crystal  symmetry  case  functional  theoretical band gap [eV]  experiment
cuprite (red copper oxide)  -  (111) biaxial strain, ε = +3%  GGA-PBE  0.41  unstrained Cu2O (cuprite, Pn-3m): band gap 2.1 eV
rhombohedral ordered Cd0.5Hg0.5S  #160  +1% [11-20] uniaxial strain  HSE06@PBE  0.95  -
monoclinic ordered Sn0.1Si0.4Ge0.5  #8  -  HSE  0.94  -
rhombohedral ScIn2GaO6  #146  -  GW (G₀W₀@PBEsol)  3.81  -
rhombohedral In3Ga3WO12  #146  (0001) biaxial strain, ε = -1%  r2SCAN+rVV10  2.88  -
tetragonal In6P3As2Sb  #115  -  r2SCAN0  1.58  -
monoclinic ordered Sn0.25Ge0.25Si0.5O2  #6  external pressure of 2.5 GPa  GW (G₀W₀@PBE)  4.21  -
Ti3AlN  Pm-3m  at 3 GPa  PBE0  0.00  -
Sr2NbZrO6  P4/mmm  -  GGA-PBEsol  0.00  -
2H-carborundum  -  (10-10) biaxial strain, ε = +1.5%  HSE06@PBE  3.09  unstrained SiC (2H, P63mc): band gap 3.2 eV
LiSbOSe  R3m  -  GGA-PBEsol  1.27  -
SiO2  P1  -  HSE06@PBE  7.54  SiO2 (phase not stated): band gap 9.0 eV (300 K)
orthorhombic Ti3Sn  -  -1% [010] uniaxial strain  LDA  0.00  -
tetragonal thorium oxide sulfide  #129  -  WC  0.92  band gap 2.22 eV (single crystal, single-crystal optical absorption)
cubic magnesium monosulfide  #225  in the MgSe lattice  GGA-PBE  2.41  -
monoclinic Na6SiWO8  #3  -  r2SCAN0  5.57  -